First-principles data

Q: What does DFT-r2SCAN give for InBPAs [P3m1] (remark: doubtful: so small a gap may close between the k-points)?
A: The calculated E_gap is 0.10 eV.

Q: What does B3LYP give for Al4Sb3P [P-43m]?
A: The calculated E_gap is 2.07 eV.

Q: What does DFT-PBEsol give for ordered Zr₀.₂₅Ti₀.₇₅Si [Pm] (+3% equibiaxial strain in (100))?
A: The calculated E_gap is 0.00 eV.

Task: estimate the AM05 result for Nb₃Si [I4̄].
Answer: calculated E_gap 0.00 eV
Measurements on Nb3Si (phase not stated) find a band gap of 0 eV (a metal, no gap).

Task: estimate the DFT (LDA) result for YSc3GaN5 [R3m].
Answer: calculated E_gap 0.19 eV

Q: What does DFT-r2SCAN give for Ta₂Nb₅VN₈ [P3m1] (under 6 GPa)?
A: The calculated E_gap is 0.00 eV.

Q: What does DFT-r2SCAN give for NiAgIn [P3m1] (on the lattice of NiCuIn)?
A: The calculated E_gap is 0.00 eV.

Task: estimate the HSE06@PBE result for an ultrathin sheet of BiNbS₂Se₂ (under an in-plane biaxial strain of +1.5%).
Answer: calculated E_gap 1.07 eV

Task: estimate the DFT-r2SCAN result for WTiSe4 [P-6m2].
Answer: calculated E_gap 0.00 eV

Q: What does GW (G0W0 from PBEsol) give for HfSSe [P3m1]?
A: The calculated E_gap is 1.23 eV.

Task: estimate the DFT-PBE result for MgCd₂PAs [P3m1] (uniaxially strained by +1.2% along [112̄0]) (remark: doubtful: the gap is so narrow that the bands may be crossed or inverted).
Answer: calculated E_gap 0.02 eV

Q: What does DFT-PBEsol give for TiP₂S₆ [Fdd2]?
A: The calculated E_gap is 1.39 eV.

Q: What does r2SCAN0 give for CdHg4S5 [R3m]?
A: The calculated E_gap is 1.53 eV.

Task: estimate the B3LYP result for brucite-type H₂NiO₂ (under 0.5 GPa).
Answer: calculated E_gap 4.58 eV
Experiment gives H2NiO2 (P-3m1) at ambient pressure a band gap of 3.5 eV (powder, UV-Vis diffuse reflectance edge).

Q: What does DFT-PBE give for a sheet of Al2SeS?
A: The calculated E_gap is 2.04 eV.

Task: estimate the DFT-PBE result for an ultrathin sheet of W₂MoS₆ (under an in-plane biaxial strain of +0.5%).
Answer: calculated E_gap 1.60 eV

Task: estimate the HSE03 result for lanthanum vanadium trioxide [Pm3̄m].
Answer: calculated E_gap 0.00 eV
Measurements on LaVO3 (perovskite, Pnma) find an optical gap of 1.0 eV (approximate value).

Q: What does PBE0 give for Hf3GeO8 [P-42m] (on the lattice of Hf3ZrO8)?
A: The calculated E_gap is 6.44 eV.

Task: estimate the DFT-PBEsol result for CuCdS₂ [C2/m].
Answer: calculated E_gap 0.00 eV

Q: What does HSE06@PBE give for gallium monosulfide [P6₃mc] (shear strain of +2.25% between the [11̄00] and [112̄0] directions)?
A: The calculated E_gap is 2.14 eV.
In the lab, unstrained GaS (P63/mmc) shows a band gap of 2.4 eV (approximate).

Q: What does HSE06@PBE give for Pt₂TlS₃ [P3̄m1] ((0001) biaxial strain, ε∥ = +1.5%, ε⊥ = 0)?
A: The calculated E_gap is 1.66 eV.

Task: estimate the HSE06@PBE result for ordered W₀.₅Mo₀.₅O₃ [Pmc2₁] (+1.5% equibiaxial strain in (001)).
Answer: calculated E_gap 3.20 eV

Task: estimate the DFT-PBEsol result for GeSi₂N₄ [Pm] (-2% equibiaxial strain in (001)).
Answer: calculated E_gap 3.48 eV

Q: What does DFT-PBEsol give for Ag₆ZnSn [Pmm2] ((100) biaxial strain, ε∥ = +2.4%, ε⊥ = 0)?
A: The calculated E_gap is 0.00 eV.